Calculated properties

According to SevenNet-l3i5 (machine-learned potential), sodium metaniobate (Amm2, #38) has a wavenumber of the lowest-lying optical phonon at the Brillouin zone centre (negative if imaginary) of 49.23 cm-1. According to DFT (r2SCAN), NaAg4CrO4 (Pmmn, #59) has a largest on-site spin moment of 2.690 μB. According to PET-OMat-S (machine-learned potential), HfTa2N3 (P2/m, #10) has an average volume per atom of 11.1 Å^3/atom. At the HSEsol level, a 2D form of zirconium(IV) selenide (on the lattice of SnSe2) shows an electron affinity of 4.97 eV. At the DFT-PBE level, a 2D form of copper monobromide shows an electron affinity of 3.71 eV. According to hybrid DFT (HSE06), AlBN2 (P-4m2) (+2% biaxial strain in the (110) plane) has a calculated minimum direct band gap of 4.400 eV. According to DFT-PBE, RhPb (P63/mmc, #194) has an average volume per atom of 21.3 Å^3/atom. Experimentally, RhPb (P6/mmm) has a volume of 20.61 Å³/atom (diffraction). At the PET-MAD-S 1.6 (machine-learned potential) level, AuLi2F3 (I4/mmm, #139) (remark: doubtful: it relaxed to a cell whose proportions differ from the given one's by over 8%) shows an average volume per atom of 12.6 Å^3/atom.